DFT results

Compound, Space group, Case, Functional, Remark, Result, lab value
brownmillerite Sr2In2O5, Ima2, -1% uniaxial strain along [010], DFT-PBEsol, -, cell volume per atom 15 Å^3/atom, unstrained Sr2In2O5 (Ima2): volume 15.46 Å³/atom (diffraction)
La2Co4InGa3, P-4m2, +0.5% uniaxial strain along [001], DFT-PBEsol, -, calculated band-gap energy 0.0 eV, -
Sn4O4TeS3, I4mm, -, r2SCAN+D3(BJ), -, DOS within ~0.4 eV of EF 0.346 states/eV per atom, -
Ba2ZnF6, I4/mmm, -1% isotropic strain within the (110) plane, DFT-PBEsol, -, calculated direct band gap 5.785 eV, -
La2NiCu, Amm2, +6.75% [100]/[001] shear strain, PET-OMat-S (machine-learned potential), -, strain energy Es 5.905 meV per atom; shear stress τ 1.188 GPa, -
Mo2ZrS4Te2, P-3m1, -, N12-SX, -, calculated band-gap energy 0.0 eV, -
C14H8S2, P21/c, pressurized to 8 GPa, HSE06+D3, -, calculated band-gap energy 2.6 eV, -
VCu7Ge2, I4/mmm, -, DFT-PBEsol, -, ΔHf 0.2 eV per atom, -
Zr2Co2Ag, P4/mbm, -, r2SCAN+rVV10, -, ΔHf -0.1 eV per atom, -
KInS2, C2, -, PET-MAD-S 1.6 (machine-learned potential), -, bulk modulus B 14 GPa, -
Cu2MnSiS3Se, Cm, at 5 GPa, WC, -, net magnetization 0.6 μB per atom, -
PbGe2SSe2, Imm2, -, DFT-r2SCAN, -, directionally averaged hole effective mass (harmonic mean) 0.215 m₀, -
YScSe2O6F2, Pm, -, MACE-MPA-0 (machine-learned potential), -, cell volume per atom 16 Å^3/atom, -
Ta4MgC2As, P-6m2, -, DFT-PBEsol, without LO-TO splitting, highest-frequency Γ mode without LO–TO splitting 663 cm-1, -
Ag4C4N4Te3S, Pm, -, evGW0@r2SCAN, -, calculated band-gap energy 3.1 eV, -
PtAg5, C2/m, -, EAM (force field), without LO-TO splitting, highest-frequency Γ mode without LO–TO splitting 188 cm-1, -
Fe6Ga2Al, C2/m, -, HSEsol, -, net magnetization 1.8 μB per atom, -
Rb3AlF6, I4/mmm, -, vdW-DF-cx, -, ΔHf -3.4 eV per atom, -
In2CS, P-4m2, -, HISS, -, effective mass of electrons 0.27 m₀, -
KNiAu3C6N6, P312, -, BEEF-vdW, -, net magnetization 0.1 μB per atom, -
CsSrCO3F, P-6m2, -2% isotropic strain within the (11-20) plane, HSE06+BSE, -, binding energy Eb of the lowest-energy direct exciton 1.926 eV; refractive index at 589 nm including excitonic effects 1.700, -
Hg5STe4, Imm2, +2% isotropic strain within the (010) plane, DFT-r2SCAN, -, calculated band-gap energy 0.0 eV, -
MnCo15, Pm-3m, -, DFT-r2SCAN, -, DOS within ~0.4 eV of EF 0.983 states/eV per atom; spin polarisation near the Fermi level -71.25 %; maximum atom-resolved spin moment 3.426 μ_B, -
GaAlAsSb, Pmc21, -, DFT-PBEsol, -, ΔHf -0.2 eV per atom, -